When trigonal Cs2Y2S3Te [No. 156] ((0001) in-plane biaxial strain of -4.5%) is calculated with PBEsol, the volume is 28.1 Å3/atom.

When monoclinic RbKSe6 [No. 12] is calculated with r²SCAN, the volume is 32.2 Å3/atom.

When CaRu2P2 [I4/mmm] is calculated with LDA, the electronic density of states near the Fermi level (within about 0.2 eV) is 0.276 states/eV per atom.

We ran PBEsol on tetragonal Cu2InGaS4 [No. 82] ([110] axis strained uniaxially by -1.5%) and found that its volume is 19.4 Å3/atom.

We ran MACE-MPA-0 (machine-learned potential) on HgAlSBr [Cm] (remark: doubtful: it relaxed to a cell whose proportions differ from the given one's by over 8%) and found that its frequency of the lowest Γ-point optical mode (negative values denote imaginary frequencies) is 12.54 cm-1.

We ran PBEsol on AuSnSb [P3m1] (at 1.5 GPa) and found that its frequency of the lowest Γ-point optical mode (negative values denote imaginary frequencies) is 99.31 cm-1.

We ran HSEsol+SOC on tetragonal MgZnTe2 [No. 122] ((110) in-plane biaxial strain of -1%) (remark: without LO-TO splitting) and found that its ω_max(Γ) is 265 cm-1.

When Rh4SbAs3Se4 [R3] is calculated with PBEsol, the average electron effective mass is 0.43 m_e.

When Ca2Ti2SnSiO10 [C2] (+0.75% biaxial strain in the (010) plane) is calculated with PBEsol, the frequency of the lowest Γ-point optical mode (negative values denote imaginary frequencies) is -145.6 cm-1.

When 1T-CrSe2 is calculated with r²SCAN, the total magnetic moment per atom is 0.77 μB/atom.

When cubic CaSiO3 perovskite [No. 221] (+2% strain along [001], no Poisson relaxation) is calculated with PBEsol, the total (electronic + ionic) dielectric constant is 24.2. Measurements on unstrained CaSiO3 (wollastonite, P-1) find a static permittivity of 6.6 (ceramic, at 1 MHz).

When orthorhombic La2Pt4ZnAg3 [No. 21] is calculated with PBEsol, the electronic density of states near the Fermi level (within about 0.4 eV) is 0.400 states/eV per atom, the Voigt–Reuss–Hill shear modulus is 27.95 GPa, the E_VRH is 77.75 GPa, the max. Γ phonon freq. (computed cell) is 191.3 cm-1, the alloy formation enthalpy from the I4/mmm parent compounds LaPt2Zn2 and LaPt2Ag2 is 1.774 meV per atom and the isotropic Poisson ratio (VRH) is 0.391.

When cubic MgCd3O4 [No. 215] ([110] axis strained uniaxially by +0.75%) is calculated with HSE06 (remark: without LO-TO splitting), the ω_max(Γ) is 505 cm-1.

We ran PBEsol on tetragonal SrNb2Pt2 [No. 139] and found that its ΔHf is -0.30 eV/atom.

When WP2 [C2/m] (-3% biaxial strain in the (100) plane) is calculated with PBEsol, the electronic density of states near the Fermi level (within about 0.2 eV) is 0.312 states/eV per atom, the energy relative to the unstrained structure is 34.60 meV per atom and the mean in-plane stress (negative in compression) is -13.18 GPa.

We ran PBEsol on hexagonal WSi2 [P6222] (-0.8% uniaxial strain along [11-20]) and found that its volume is 13.2 Å3/atom. In the lab, unstrained WSi2 (I4/mmm) shows a volume of 13.48 Å³/atom (diffraction).

We ran r²SCAN on orthorhombic TaPd2 [No. 71] ((001) in-plane biaxial strain of +2.4%) and found that its volume is 16.0 Å3/atom. Experimentally, unstrained TaPd2 (Immm) has a volume of 15.36 Å³/atom (diffraction).

When Ba3SrPt2I2 [Pm] is calculated with PBEsol, the electronic density of states near the Fermi level (within about 0.4 eV) is 0.470 states/eV per atom, the Voigt–Reuss–Hill shear modulus is 13.65 GPa, the E_VRH is 35.63 GPa, the max. Γ phonon freq. (computed cell) is 125.7 cm-1, the alloy formation enthalpy from the P21/m parent compounds Sr2PtI and Ba2PtI is -3.712 meV per atom and the isotropic Poisson ratio (VRH) is 0.305.

We ran HSE06 on Y2Co2In [Immm] (remark: doubtful) and found that its volume is 21.3 Å3/atom.

We ran vdW-DF3-opt2 on trigonal InAl2NAs2 [No. 156] (+3% (0001) biaxial strain, out-of-plane dimension fixed) and found that its energy relative to the unstrained structure is 19.59 meV per atom and its mean in-plane stress (negative in compression) is 4.892 GPa.

We ran LDA on rhombohedral Mg2Zn3S3Se2 [No. 160] (remark: doubtful: it includes the strain energy of another functional's geometry) and found that its ΔHf is -0.98 eV/atom.

We ran EAM (force field) on orthorhombic PtAu5 [No. 65] ((100) in-plane biaxial strain of -1.2%) and found that its frequency of the lowest Γ-point optical mode (negative values denote imaginary frequencies) is 70.48 cm-1.

When orthorhombic Ba2Pt3Ga [No. 25] is calculated with PET-OMat-S (machine-learned potential), the ΔHf is -0.73 eV/atom.

When hexagonal Ti6RuAlC4 [No. 187] is calculated with r²SCAN (remark: doubtful), the phonon resistivity ρph perpendicular to c at T = 300 K is 24.27 micro-ohm cm, the phonon resistivity ρph parallel to c at T = 300 K is 75.64 micro-ohm cm, the electron-phonon coupling parameter is 0.384 and the mean free path of electrons at 300 K is 8.027 nm.